Task: estimate the PBEsol result for CaCd2Zn2Te5 [R3m].
Answer: atomic volume 33.0 Å³/atom

Task: estimate the PBEsol result for K3O4F [No. 139].
Answer: atomic volume 17.0 Å³/atom

Q: What does HISS give for Cs2Rb2Au2HCl [P2/m]?
A: The atomic volume is 41.0 Å³/atom.

Q: What does revTPSS give for PtB [No. 194]?
A: The atomic volume is 10.8 Å³/atom.
Experiment gives it a volume of 9.91 Å³/atom (diffraction).

Task: estimate the r2SCAN+D3(BJ)-ATM result for In4PSb3 [No. 115].
Answer: atomic volume 32.2 Å³/atom

Q: What does PBEsol give for NbTa5C6 [No. 164]?
A: The atomic volume is 11.0 Å³/atom.

Task: estimate the PET-MAD-S 1.6 (machine-learned potential) result for Bi2O2Te [No. 139].
Answer: atomic volume 20.3 Å³/atom

Task: estimate the LDA result for Mo6PtRh [No. 200].
Answer: atomic volume 14.8 Å³/atom

Q: What does vdW-DF3-opt1 give for AlB2N2P [No. 119]?
A: The atomic volume is 9.4 Å³/atom.

Q: What does PBEsol give for CdBiS2I [No. 12]?
A: The atomic volume is 26.1 Å³/atom.

Task: estimate the r²SCAN result for KNa2ZnH5 [No. 71].
Answer: atomic volume 12.9 Å³/atom

Task: estimate the SevenNet-l3i5 (machine-learned potential) result for InAl4PAs4 [No. 160] (+1.5% axial strain in the [0001] direction).
Answer: atomic volume 24.3 Å³/atom

Task: estimate the r²SCAN result for AlN [R3m] (+1.6% uniaxial strain along [0001]).
Answer: atomic volume 10.5 Å³/atom
Experimentally, unstrained AlN (P63mc) has a volume of 10.43 Å³/atom (diffraction).

Q: What does r2SCAN+D3(BJ) give for InS [No. 194]?
A: The atomic volume is 26.4 Å³/atom.
When InS (Pnnm) is measured, the volume is 23.29 Å³/atom (diffraction).

Task: estimate the LDA result for CsMg2GaSe4 [No. 121].
Answer: atomic volume 27.4 Å³/atom

Task: estimate the r²SCAN result for Nb2BAs [P63/mmc].
Answer: atomic volume 14.9 Å³/atom

Task: estimate the MACE-MPA-0+D3(BJ) (machine-learned potential) result for NaCd2GaSe4 [No. 31].
Answer: atomic volume 27.8 Å³/atom

Q: What does PBEsol give for Cs3TeO4H [No. 215]?
A: The atomic volume is 26.3 Å³/atom.

Task: estimate the r2SCAN+D4 result for CuZn2AlTe4 [No. 121].
Answer: atomic volume 27.6 Å³/atom

Q: What does LDA give for InGaTe2 [No. 156]?
A: The atomic volume is 31.6 Å³/atom.

Task: estimate the PBEsol result for Sb2ScAlO6 [No. 160].
Answer: atomic volume 12.8 Å³/atom

Task: estimate the HSE06 result for NaGaSe2S [Cm].
Answer: atomic volume 24.1 Å³/atom

Q: What does PBEsol give for MgCN2 [No. 194] (at a pressure of 4.5 GPa)?
A: The atomic volume is 10.4 Å³/atom.

Q: What does PBEsol give for AgZn2GaTe4 [No. 121]?
A: The atomic volume is 28.8 Å³/atom.

Task: estimate the LDA result for Sc2SeS [No. 160].
Answer: atomic volume 17.9 Å³/atom

Task: estimate the r²SCAN result for MgZr2Au3 [No. 123].
Answer: atomic volume 18.9 Å³/atom

Q: What does r²SCAN give for B5N3P2 [No. 8]?
A: The atomic volume is 10.0 Å³/atom.

Task: estimate the MACE-MPA-0 (machine-learned potential) result for ZnIn2SnO6 [No. 146] (+1.2% axial strain in the [0001] direction).
Answer: atomic volume 12.6 Å³/atom

Q: What does PET-MAD-S 1.6 (machine-learned potential) give for CaYLiS3 [No. 12]?
A: The atomic volume is 21.3 Å³/atom.

Task: estimate the PET-OMat-S (machine-learned potential) result for BaSr2In [No. 139].
Answer: atomic volume 47.1 Å³/atom

Q: What does HSE06 give for VZnAl2 [I-4m2]?
A: The atomic volume is 14.3 Å³/atom.

Task: estimate the PBEsol result for Ca6PtO8 [Fm-3m].
Answer: atomic volume 13.8 Å³/atom